V₂CdN₂O₁₀ [Fdd2]; r2SCAN; total magnetic moment per atom: 0.13 Bohr magnetons per atom
MnLiCs₂C₆N₆ [Fm3̄m], -1% [110] uniaxial strain; PBE; maximum local spin moment: 1.802 Bohr magnetons; energy relative to the unstrained structure: 0.078 meV per atom; uniaxial stress (+ tensile, − compressive): -0.112 GPa
AlInPSb [R3m], (0001) in-plane biaxial strain of +1.2%; PBEsol; energy relative to the unstrained structure: 2.526 meV per atom; average in-plane stress (tensile positive): 1.271 GPa
HgSbSe₂ [R3̄m]; SevenNet-0 (machine-learned potential); average volume per atom: 25.9 Å^3/atom
cubic BAs [F4̄3m]; PBE (remark: without LO-TO splitting); maximum zone-center phonon frequency (no LO-TO splitting): 679 cm⁻¹ [experiment: highest zone-centre phonon = 697.7 cm⁻¹ (zinc blende, single crystal, Raman spectroscopy)]
TaCdO₃ [Pm3̄m], in the unit cell of HgTaO₃; SevenNet-0 (machine-learned potential) (remark: without LO-TO splitting); maximum zone-center phonon frequency (no LO-TO splitting): 479 cm⁻¹
MnTe [P63/mmc], +3.6% biaxial strain in the (0001) plane; PBE; theoretical energy gap: 0.00 eV [experiment: MnTe (P63/mmc): band gap = 1.3 eV (roughly, an indirect gap, at liquid-helium temperature, on a bulk sample)]
CoMnC₂O₆ [R3̄]; PET-OMat-S (machine-learned potential); average volume per atom: 10.2 Å^3/atom
PdCoGe [P4/nmm]; SevenNet-0 (machine-learned potential); elastic constant C44: 24.56 GPa; isotropic Poisson ratio (VRH): 0.409; polycrystalline P-wave velocity: 4.616 km/s; polycrystalline transverse sound velocity: 1.809 km/s; elastic Debye temperature θ_D: 255.1 K
SrGeN₂ [P4/nmm]; PBE; average volume per atom: 14.4 Å^3/atom
AgYOSe [R3m]; PBEsol; a: 3.802 Å; unit cell dimension c: 17.36 Å; mass density: 6.687 g/cm^3; ⟨d_NN⟩: 2.440 Å
Nb₂TaTiN₄ [P3m1]; LDA; density of electronic states g(E) within roughly 0.2 eV on either side of the Fermi level: 0.268 states/eV per atom
SnNiAg₂ [Pmmn]; r2SCAN (remark: doubtful: it includes the strain energy of another functional's geometry); ΔE_f: 0.10 eV per atom
SnReWSe₆ [Cm]; PBE+D3(BJ); density of electronic states g(E) within roughly 0.2 eV on either side of the Fermi level: 0.340 states/eV per atom
ordered Ga₀.₅Al₀.₅N [R3m]; SevenNet-l3i5 (machine-learned potential); average volume per atom: 11.2 Å^3/atom
MnFeCo2Ni4 [Pmm2], +3.6% uniaxial strain along [001]; PBEsol; density of electronic states g(E) within roughly 0.2 eV on either side of the Fermi level: 0.984 states/eV per atom; spin polarization near E_F: -16.44 %; maximum local spin moment: 2.955 Bohr magnetons; energy relative to the unstrained structure: 6.951 meV per atom; uniaxial stress (+ tensile, − compressive): 6.101 GPa
Mn2CuAgIn8 [P422]; PBE; average volume per atom: 21.3 Å^3/atom
Cu₃Sr₂O₄Br₂ [I4/mmm], +1% [001] uniaxial strain; vdW-DF; total magnetic moment per atom: 0.00 Bohr magnetons per atom
VNb₂TaO₁₀ [Pm], +1.2% [010] uniaxial strain; PBE; theoretical smallest valence-to-conduction band gap at the same k-point: 1.620 eV
ordered Hf₀.₅Zr₀.₅O₂ [P4̄m2]; r2SCAN (remark: doubtful: it includes the strain energy of another functional's geometry); ΔE_f: -3.72 eV per atom
NbCo2Ru [P4/mmm]; r2SCAN; mass density: 10.21 g/cm^3; ⟨d_NN⟩: 2.618 Å; a: 3.702 Å; unit cell dimension c: 3.701 Å; Ru-site bond length averaged over the 12 nearest neighbours: 2.618 Å
ordered Ge₀.₁₂₅Si₀.₈₇₅ [R3]; GFN1-xTB (tight binding); density of electronic states g(E) within roughly 0.2 eV on either side of the Fermi level: 0.117 states/eV per atom
SnSi₃CGe₃ [Cm], (001) in-plane biaxial strain of +1.5%; B3PW91; theoretical energy gap: 1.03 eV
ZnCu₃NiCo₃ [P6̄m2], under 6 GPa pressure; PW91; density of electronic states g(E) within roughly 0.2 eV on either side of the Fermi level: 0.809 states/eV per atom; spin polarization near E_F: -52.60 %; maximum local spin moment: 1.493 Bohr magnetons
Cu₃CsS₂ [P3̄m1], -4.5% [11̄00] uniaxial strain; PBE; total (electronic + ionic) dielectric constant: 7.1
Al₈EuSr [Cmmm], (001) in-plane biaxial strain of -3%; PBE; first-shell Eu bond distance (max.): 3.491 Å; relative change in the (001) interplanar spacing: 2.690 %
TaAlK₄Cl₁₂ [R3̄m], under biaxial strain of +2.4% in the (101̄0) plane, other dimensions fixed; PBEsol (remark: doubtful); CBM effective mass: 1.78 m₀
LiNaP₂Se₄ [Cm]; mBJ; theoretical energy gap: 0.38 eV
ordered PtSi₀.₂₅Ge₀.₇₅ [Pm], (010) in-plane biaxial strain of +1%; PBEsol; first-shell Si bond distance (max.): 2.615 Å; relative change in the (010) interplanar spacing: -1.222 %
NaBiTiSnO6 [R3]; SCAN; reciprocal of the direction-averaged inverse hole effective mass: 1.542 m₀
CoPd [R-3m], -0.75% biaxial strain in the (10-10) plane; PBEsol; density of electronic states g(E) within roughly 0.2 eV on either side of the Fermi level: 1.091 states/eV per atom; average band velocity magnitude at E_F: 3.566 10⁵ m/s; spin polarization near E_F: -74.40 %; maximum local spin moment: 1.975 Bohr magnetons; energy relative to the unstrained structure: 1.679 meV per atom; average in-plane stress (tensile positive): -2.846 GPa [experiment: unstrained Co0.5Pd0.5 (alloy, Fm-3m): ordered moment = 1.97 μB (for Co, magnetic diffuse neutron scattering)]
HfTiB2 [P21/m], +0.5% biaxial strain in the (001) plane; LDA; density of electronic states g(E) within roughly 0.2 eV on either side of the Fermi level: 0.519 states/eV per atom; energy relative to the unstrained structure: 0.893 meV per atom; average in-plane stress (tensile positive): 2.403 GPa